First-principles data

Ta5Zr2NbSi4 [#35] | PBEsol | formation energy per atom -0.65 eV/atom
InSbSeTe2 [Cm] | PET-OMat-S (machine-learned potential) | formation energy per atom -0.24 eV/atom
Nb2CAs MAX phase | r2SCAN | formation energy per atom -0.79 eV/atom
Hg4S2SeTe [#156], P3m1 order with 20% unlike pairs | MACE-MPA-0 (machine-learned potential) | formation energy per atom -0.14 eV/atom
Mo3TiC4 [#156] | rSCAN (remark: doubtful: it includes the strain energy of another functional's geometry) | formation energy per atom -0.04 eV/atom
Mo4Mn2Ru7 [R-3m] | PBE | formation energy per atom 0.18 eV/atom
Al3B5N8 [Pmm2] | r²SCAN+rVV10 (remark: doubtful: it includes the strain energy of another functional's geometry) | formation energy per atom -1.05 eV/atom
Ga4TeSeS2 [#40] | r2SCAN | formation energy per atom -0.43 eV/atom
InB2Sb3 [Fmm2] | LDA (remark: doubtful: it includes the strain energy of another functional's geometry) | formation energy per atom 0.77 eV/atom
Fe2CdSr3O6 [#12] | PBE | formation energy per atom -1.89 eV/atom
AlScIn2N4 [#160] | PBE (remark: doubtful: it includes the strain energy of another functional's geometry) | formation energy per atom -0.55 eV/atom
Cu3AgPt [#160] | r²SCAN+rVV10 (remark: doubtful: it includes the strain energy of another functional's geometry) | formation energy per atom 0.01 eV/atom
ZnMnOS [#156] | PBE | formation energy per atom -0.97 eV/atom
vanadium(IV) sulfide [#164] | LDA | formation energy per atom -1.07 eV/atom
Fe2Mg4O7 [#64] | PBE+U | formation energy per atom -2.33 eV/atom
β-trisilicon tetranitride | LDA (remark: doubtful: it includes the strain energy of another functional's geometry) | formation energy per atom -1.48 eV/atom [expt.: formation enthalpy -828 kJ/mol (powder, 298.15 K, fluorine combustion calorimetry)]
HfCo2Si2 [I4/mmm] | PBEsol (remark: doubtful: it includes the strain energy of another functional's geometry) | formation energy per atom -0.83 eV/atom
platinum diantimonide [#164] | SevenNet-0 (machine-learned potential) (remark: doubtful: it relaxed to a cell whose proportions differ from the given one's by over 8%) | formation energy per atom -0.41 eV/atom [expt.: PtSb2 (Pa-3): formation enthalpy -159.6 kJ/mol (powder, high-temperature direct synthesis calorimetry)]
Mg3SSe2 [#156] | SevenNet-0 (machine-learned potential) | formation energy per atom -1.30 eV/atom
PtCrTe4 [#164] | PBEsol | formation energy per atom -0.29 eV/atom
NaPd2 [#194] | PET-MAD-S 1.6 (machine-learned potential) | formation energy per atom -0.15 eV/atom
hafnium zirconate [#7] | r2SCAN (remark: doubtful: it includes the strain energy of another functional's geometry) | formation energy per atom -3.84 eV/atom
SnGeTe2 [#166] | PBEsol | formation energy per atom -0.19 eV/atom
PbHgSe2 [#123] | r2SCAN (remark: doubtful: it includes the strain energy of another functional's geometry) | formation energy per atom -0.35 eV/atom
Cu3Pt2 [#194] | rVV10 (remark: doubtful: it includes the strain energy of another functional's geometry) | formation energy per atom 0.27 eV/atom
Al2LaP [#180] | PBE | formation energy per atom -0.44 eV/atom
CoSi2 [I4/mmm] | r2SCAN | formation energy per atom 0.02 eV/atom [expt.: CoSi2 (Fm-3m): formation enthalpy -24.6 kcal/mol (298 K)]
Si3GeSn2 [#22] | MACE-MPA-0 (machine-learned potential) | formation energy per atom 0.31 eV/atom
Li2CdGeSe4 [I-42m] | PBE | formation energy per atom -0.77 eV/atom
NbTaLi2O6 [#146] | PBEsol | formation energy per atom -2.73 eV/atom
Hf2CaSrO6 [#123] | PBEsol | formation energy per atom -3.41 eV/atom
MoNbS4 [#160] | PBE+D3(BJ) | formation energy per atom -1.08 eV/atom